Crystal; Symmetry; System; Functional; Remark; Result; observed
alpha-Ge₃N₄; -; -2.4% biaxial (0001) strain at constant perpendicular cell length; r²SCAN; -; "lowest optical-branch frequency at the BZ center (negative for an imaginary mode) 112.8 cm-1; mean electronic dielectric constant ε∞ 4.656; orientationally averaged refractive index in the long-wavelength limit 2.158; ne − no 0.022"; unstrained Ge3N4 (Fd-3m): refractive index 2.4 (Brillouin scattering combined with laser ultrasonics)
high quartz (SiO₂); -; ε_biax = -3% in the (10-10) plane; non-SCC DFTB (tight binding); -; lowest optical-branch frequency at the BZ center (negative for an imaginary mode) -113.8 cm-1; -
PtIrNi2Si4; Pm; -; SevenNet-0 (machine-learned potential); -; lowest optical-branch frequency at the BZ center (negative for an imaginary mode) 67.79 cm-1; -
BAlAs₂; P-4m2, #115; -; PBE; -; lowest optical-branch frequency at the BZ center (negative for an imaginary mode) 122.7 cm-1; -
CuPt-ordered InP₀.₅As₀.₅; R3m, #160; -; PBE; -; lowest optical-branch frequency at the BZ center (negative for an imaginary mode) 47.44 cm-1; -
Cd₂Mg₃S₃Se₂; R3m, #160; -; PET-OMAD-S (machine-learned potential); -; lowest optical-branch frequency at the BZ center (negative for an imaginary mode) 28.10 cm-1; -
HfSnS₄; P-3m1, #164; ε_biax = -0.8% in the (0001) plane; PBE+D3(BJ); -; lowest optical-branch frequency at the BZ center (negative for an imaginary mode) 25.61 cm-1; -
ZrSi₅C₅Sn; Cm, #8; -; MACE-MPA-0 (machine-learned potential); -; lowest optical-branch frequency at the BZ center (negative for an imaginary mode) 73.40 cm-1; -
Cd4SeTe3; P3m1; +1% biaxial strain in the (0001) plane; MACE-MPA-0 (machine-learned potential); -; lowest optical-branch frequency at the BZ center (negative for an imaginary mode) 23.35 cm-1; -
TaSi5C3Ge3; Cm; -; SevenNet-0 (machine-learned potential); -; lowest optical-branch frequency at the BZ center (negative for an imaginary mode) 66.86 cm-1; -
TiPBr; P3m1; -1% biaxial strain in the (0001) plane; PBE+D3(BJ); -; lowest optical-branch frequency at the BZ center (negative for an imaginary mode) 119.6 cm-1; -
InGaSeTe; P-3m1, #164; ε_biax = -1% in the (0001) plane; MACE-MPA-0+D3(BJ) (machine-learned potential); -; lowest optical-branch frequency at the BZ center (negative for an imaginary mode) 16.47 cm-1; -
LuPdGa₂; Cmmm, #65; -; PET-OMAD-S (machine-learned potential); doubtful: it relaxed to a cell whose proportions differ from the given one's by over 8%; lowest optical-branch frequency at the BZ center (negative for an imaginary mode) 41.47 cm-1; -
LiBiO3; R-3; -; MACE-MPA-0 (machine-learned potential); -; lowest optical-branch frequency at the BZ center (negative for an imaginary mode) 81.95 cm-1; -
CuNi3; Pm-3m; at 8 GPa; LDA; -; lowest optical-branch frequency at the BZ center (negative for an imaginary mode) 228.0 cm-1; -
ordered AlP₀.₇₅As₀.₂₅; Pmm2, #25; -; r²SCAN; -; lowest optical-branch frequency at the BZ center (negative for an imaginary mode) 107.4 cm-1; -
lithium niobite (LiNbO₂); -; ε_biax = -0.5% in the (0001) plane; WC; -; lowest optical-branch frequency at the BZ center (negative for an imaginary mode) 70.97 cm-1; -
CdZnTe2; P3m1; +1% biaxial strain in the (0001) plane, other dimensions held; PET-MAD-S 1.6 (machine-learned potential); -; lowest optical-branch frequency at the BZ center (negative for an imaginary mode) 36.16 cm-1; -
B4 MgS; -; -; PBEsol; -; "lowest optical-branch frequency at the BZ center (negative for an imaginary mode) 84.61 cm-1; mean electronic dielectric constant ε∞ 4.114; orientationally averaged refractive index in the long-wavelength limit 2.028; ne − no 0.029"; "MgS (B1, Fm-3m): refractive index 2.271 (at 589 nm); MgS (rock-salt, Fm-3m): electronic permittivity 5.11"
beta-TeO₃; -; at 5 GPa; PBE+D3(BJ); -; lowest optical-branch frequency at the BZ center (negative for an imaginary mode) 164.4 cm-1; -
MgRuP2; R3m; -; SevenNet-0 (machine-learned potential); doubtful: it relaxed to a cell whose proportions differ from the given one's by over 8%; lowest optical-branch frequency at the BZ center (negative for an imaginary mode) -60.98 cm-1; -
Cd₃Tl; R-3m, #166; -; PBE; -; lowest optical-branch frequency at the BZ center (negative for an imaginary mode) 18.77 cm-1; -
α-Hf; -; ε_biax = +1.5% in the (10-10) plane; PBE; -; lowest optical-branch frequency at the BZ center (negative for an imaginary mode) 82.32 cm-1; -
InGa2As3; I-4m2; -; GFN1-xTB (tight binding); -; lowest optical-branch frequency at the BZ center (negative for an imaginary mode) 34.93 cm-1; -